Calculated properties

- InYAl in P63/mmc: MACE-MPA-0 (machine-learned potential) bulk modulus 55 GPa
- NaBaP in P4/nmm: PET-OMat-S (machine-learned potential) average volume per atom 28.9 Å³/atom; vs measured: NaBaP (P-62m): volume = 28.37 Å³/atom (diffraction)
- tetragonal SnCd2SiAs4 in I-4, no. 82: HSE calculated band gap E_g 0.85 eV
- tetragonal In2Ir in I4/mcm, no. 140: r²SCAN bulk modulus 103 GPa
- monoclinic RuNi3Nb8 in C2/m, no. 12, (001)-plane biaxial strain: -3%: GGA-PBEsol average volume per atom 15.0 Å³/atom
- tetragonal VNbO5 in P4/nmm, no. 129: CHGNet 0.3.0 (machine-learned potential) arithmetic mean of the Voigt and Reuss shear moduli 25.71 GPa, Young's modulus (Voigt–Reuss–Hill average) 67.93 GPa, stiffness matrix element C11 143.4 GPa, stiffness matrix element C12 44.18 GPa, stiffness matrix element C13 47.35 GPa, stiffness matrix element C33 59.89 GPa
- cubic NiWTi2 in Fm-3m, no. 225: GGA-PBEsol bulk modulus 190 GPa
- MgZrPtAg in F-43m: r²SCAN calculated band gap E_g 0.00 eV
- rhombohedral Sb2Se2Te in R3m, no. 160: HSE06+D3(BJ) calculated direct gap E_g,dir 0.447 eV
- orthorhombic PNO2F6 in Cmmm, no. 65, at 1 GPa: HSE06+D3 calculated band gap E_g 5.43 eV
- monoclinic GaAl3La6Ge2 in C2, no. 5: r²SCAN E_f -0.68 eV per atom
- SrAu2GaSn in Imm2: optB88-vdW average volume per atom 24.2 Å³/atom
- K2GaO2F in P-3m1: HSE calculated band gap E_g 4.81 eV
- tetragonal Cu4As in I4/m, no. 87: r²SCAN average volume per atom 12.5 Å³/atom
- tetragonal RuFeMn4Ti6 in I4/mmm, no. 139: GGA-PBEsol bulk modulus 192 GPa
- tetragonal Pt2CoSc3 in P4/mmm, no. 123: HISS average volume per atom 17.3 Å³/atom
- hexagonal TiNbZrN3 in P6322, no. 182: LDA average volume per atom 10.8 Å³/atom
- monoclinic YLa3Se8 in Cm, no. 8: GGA-PBEsol mean nearest-neighbour (NN) distance of lanthanum for a coordination number of 8 3.067 Å, mean nearest-neighbour (NN) distance of yttrium for a coordination number of 8 2.997 Å
- tetragonal PbSnLa2O2 in P4mm, no. 99: HISS (remark: doubtful) electronic density of states near the Fermi level (within about 0.4 eV) 0.236 states/eV per atom
- rhombohedral SrGeF6 in R-3m, no. 166: PBEsol+U elastic-constant Debye temperature T_D 302.1 K
- NaRbBi2Se4 in C2: r²SCAN (remark: doubtful: two programs disagree under PBEsol) hole effective mass (harmonic mean over directions) 2.127 m₀
- trigonal Zn2MgS2Se in P3m1, no. 156, (0001)-plane biaxial strain: +1%: GGA-PBEsol lattice parameter along the a axis 3.959 Å, unit cell dimension c 9.574 Å, mass per unit volume 3.810 g/cm3, mean nearest-neighbour distance 2.360 Å, smallest first-neighbour distance of selenium 2.439 Å, maximum distance from Se to its first-shell neighbors 2.577 Å
- orthorhombic TaMo2TiSi4 in Pmm2, no. 25: LDA (remark: doubtful: it includes the strain energy of another functional's geometry) E_f -0.38 eV per atom
- monoclinic InTlCaBr2Cl2 in Cm, no. 8: DD-RSH-CAM calculated band gap E_g 4.61 eV
- rhombohedral YNa2CsCl6 in R3, no. 146: TASK calculated band gap E_g 6.94 eV
- 2H-CuScO2, -2% uniaxial deformation along [1-100]: GGA-PBEsol E(ε) − E(0) 2.841 meV per atom, applied uniaxial stress (σ > 0 for tension) -3.626 GPa
- monoclinic PdBaS2O6 in C2/c, no. 15, keeping the BaPdSe2O6 lattice: r²SCAN mean nearest-neighbour distance 1.723 Å, ⟨d⟩ from the S site to its 3 NNs 1.556 Å
- monoclinic OsRbCsO2F4 in Cm, no. 8, (001)-plane biaxial strain: +3%: SevenNet-l3i5 (machine-learned potential) E(ε) − E(0) 3.623 meV per atom, ⟨σ_∥⟩ (tension positive) 0.988 GPa
- trigonal Os2SrO6 in P-31m, no. 162, (0001)-plane biaxial strain: +1.5%: SevenNet-l3i5 (machine-learned potential) (remark: without LO-TO splitting) highest optical phonon frequency at Γ 653 cm⁻¹
- monoclinic Sr6Te5Se in C2/m, no. 12: optB88-vdW average volume per atom 36.1 Å³/atom
- tetragonal Ir2Ru in I4/mmm, no. 139: HSE electronic density of states near the Fermi level (within about 0.2 eV) 0.643 states/eV per atom, mean carrier speed at the Fermi energy 8.149 10⁵ m/s
- SrRu2O6 in P-31m, +0.75% shear strain between [1-100] and [0001]: r²SCAN minimum optical phonon frequency ω_min at the Γ point (imaginary modes negative) 104.3 cm⁻¹